| compound | symmetry | case | theory | remark | result | measured |
|---|---|---|---|---|---|---|
| Al6P5As | P-4m2 | at 1 GPa | PBEsol | - | change in volume -1.150 % | - |
| TaZn2 | Fd-3m | +0.5% uniaxial strain along [111] | LDA (VWN) | doubtful: it includes the strain energy of another functional's geometry | energy relative to the unstrained cell 2.860 meV/atom | - |
| AlB5N6 | P-62m | - | LDA | doubtful: it includes the strain energy of another functional's geometry | energy of formation -1.5 eV/atom | - |
| MgMnTe2 | P3m1 | - | LDA+U | not the ground state | net moment 1.2 μB/atom | - |
| AuMn2VO4 | Pmmm | - | LDA | - | net moment 1.3 μB/atom | - |
| Al2CS | R3m | -1% uniaxial strain along [11-20] | LDA | - | calculated smallest direct gap 1.586 eV | - |
| sarcopside-type Ni3P2O8 | - | - | LAK | - | largest spin moment on one atom 1.740 μB | - |
| ZrSi4C5 | P3m1 | - | HSE06@PBE | - | calculated smallest direct gap 1.373 eV | - |
| VMoSeTe3 | - | two-dimensional crystal, +2.4% biaxial strain in its plane | PBEsol | doubtful | work function 5.2 eV | - |
| alpha-Si3N4 | P31c | +1.6% biaxial strain in the (10-10) plane | PET-OMat-S (machine-learned potential) | - | volume 11 Å³/atom | unstrained Si3N4 (P31c): volume 10.49 Å³/atom (diffraction) |
| ordered AlAs0.5Sb0.5 | R3m | - | PBE | - | volume 27 Å³/atom | - |
| Pt2CuAl | P4/mmm | +1.5% uniaxial strain along [110] | WC | - | calculated band gap 0.0 eV | - |
| NbSiBi | P4/nmm | - | PBEsol | - | density of states within about 0.2 eV of the Fermi level 0.283 states/eV per atom; shear modulus (Hill average) 88.52 GPa; Young's modulus (Hill average) 215.3 GPa; elastic constant C11 225.6 GPa; elastic constant C12 92.18 GPa; elastic constant C13 78.28 GPa | - |
| sederholmite (NiSe) | - | +1% biaxial strain in the (0001) plane | PBE+rVV10L | - | density of states within about 0.2 eV of the Fermi level 0.656 states/eV per atom | - |
| Na7VO6 | R3 | - | PBE+U | - | largest spin moment on one atom 0.000 μB | - |
| Co2RuPd2Si5 | P4mm | - | TPSS | - | density of states within about 0.2 eV of the Fermi level 0.513 states/eV per atom | - |
| portlandite (CaH2O2) | - | +1.5% biaxial strain in the (0001) plane | PBE+D3(BJ) | - | static permittivity 10 | - |
| ordered W0.25Mo0.75S2 | Pmm2 | +2% biaxial strain in the (010) plane | rev-vdW-DF2 | - | volume 19 Å³/atom | - |
| ordered Mg0.5Cd0.5CuO2 | Pm | - | PBE | - | density 5.253 g/cm³; mean distance to the nearest neighbour 2.002 Å; lattice constant a 5.372 Å; lattice constant b 3.362 Å; lattice constant c 5.760 Å; β of the conventional cell 95.08 ° | - |
| ordered MgGe0.5Si0.5N2 | Pc | - | PBE | - | hole mass (harmonic mean over directions) 1.679 m_e | - |
| La4MgOS6 | P63mc | - | PBE | - | energy of formation -2.3 eV/atom | - |
| ordered Ba0.5Sr0.5HfO3 | P4/mmm | +2% biaxial strain in the (001) plane, other dimensions held | HSE06@PBE | - | calculated band gap 5.2 eV | - |
| Cs2PtBr6 | Fm-3m | on the lattice of Cs2PtCl6 | PBEsol | doubtful | mean electronic relative permittivity 4.860; long-wavelength refractive index (mean over directions) 2.204 | unstrained Cs2PtBr6 (Fm-3m): refractive index 1.972 (powder, at 589 nm, grain immersion in white light) |
| ordered WS1.25Se0.75 | Pm | Pm order with 25% unlike pairs | PBE+D3(BJ) | - | calculated band gap 0.8 eV | - |
| Ti2CoCu | P4/mmm | - | PBEsol | - | volume 13 Å³/atom | - |
| ScInAlN3 | Imm2 | -1.5% uniaxial strain along [001] | GW (G0W0 from PBE) | - | calculated smallest direct gap 3.237 eV | - |
| NiI3O9 | P3 | - | r2SCAN | - | largest spin moment on one atom 1.780 μB | - |
| PbSn | R-3m | - | PBE | - | density of states within about 0.2 eV of the Fermi level 0.538 states/eV per atom; mean Fermi velocity 12.73 10⁵ m/s; energy relative to the P2/c structure -48.73 meV/atom | - |
| Co3O4 | Fd-3m | - | PBEsol+U | - | net moment 1.0 μB/atom | - |
| RuSi2 | Fm-3m | - | CHGNet 0.3.0 (machine-learned potential) | - | lowest optical phonon at the zone centre (negative if imaginary) -86.03 cm⁻¹ | - |
| WNb2CrN4 | P-3m1 | - | HSE06 | not the ground state | largest spin moment on one atom 1.198 μB | - |
| In5GaN6 | P3m1 | -1.5% biaxial strain in the (0001) plane | PBEsol | - | energy relative to the unstrained cell 5.740 meV/atom; mean in-plane stress, positive in tension -4.056 GPa | - |